We ran GGA-PBE on LaFe9Ga4C (I4/mcm) and found that its enthalpy of formation is -0.23 eV atom⁻¹. When K5Sr2Sb3 (I4/mmm) is calculated with DFT-LDA, the enthalpy of formation is -0.72 eV atom⁻¹. When beta-Si3N4 is calculated with GGA-PBEsol (remark: doubtful: it includes the strain energy of another functional's geometry), the enthalpy of formation is -1.27 eV atom⁻¹. When it is measured, the formation enthalpy is -828 kJ/mol (powder, 298.15 K, fluorine combustion calorimetry). We ran GGA-PBE on Cu3Co (Pmm2) (remark: doubtful: it includes the strain energy of another functional's geometry) and found that its enthalpy of formation is 0.16 eV atom⁻¹. When In4Al2N4AsP (Cm) is calculated with r²SCAN, the enthalpy of formation is -0.36 eV atom⁻¹. We ran PET-OMat-S (machine-learned potential) on MnCu3 (Cmmm) (remark: not the ground state) and found that its enthalpy of formation is 0.12 eV atom⁻¹. When Ge2V2Te5 (P-3m1) (P-3m1-ordered, unlike-pair fraction 0%) is calculated with PET-OMat-S (machine-learned potential) (remark: doubtful: it includes the strain energy of another functional's geometry), the enthalpy of formation is -0.08 eV atom⁻¹. When Mo9PtTiCu (P4mm) is calculated with DFT-LDA (remark: doubtful: it includes the strain energy of another functional's geometry), the enthalpy of formation is 0.11 eV atom⁻¹. We ran MACE-MPA-0 (machine-learned potential) on LaScAl2O6 (R32) and found that its enthalpy of formation is -3.35 eV atom⁻¹. When HfTi3C3N (R3m) is calculated with GGA-PBEsol, the enthalpy of formation is -1.20 eV atom⁻¹. When GeWO5 (Amm2) is calculated with GGA-PBE, the enthalpy of formation is -1.70 eV atom⁻¹. When Ag2CuSn (Pmm2) is calculated with PET-MAD-S 1.6 (machine-learned potential), the enthalpy of formation is 0.09 eV atom⁻¹. We ran PET-OMat-S (machine-learned potential) on Ti4H5 (P-42m) and found that its enthalpy of formation is -0.41 eV atom⁻¹. When TiMoN (I41md) is calculated with SevenNet-l3i5 (machine-learned potential), the enthalpy of formation is -0.92 eV atom⁻¹. We ran PET-MAD-S 1.6 (machine-learned potential) on ZnB4Sn (Pmmm) (remark: doubtful: it relaxed to a cell whose proportions differ from the given one's by over 8%) and found that its enthalpy of formation is 0.51 eV atom⁻¹. We ran LAK on AuAg (R-3m) (remark: doubtful: it includes the strain energy of another functional's geometry) and found that its enthalpy of formation is -0.04 eV atom⁻¹. Measurements on Ag0.5Au0.5 (alloy, Fm-3m) find a formation enthalpy of -0.95 kcal/mol (solid solution).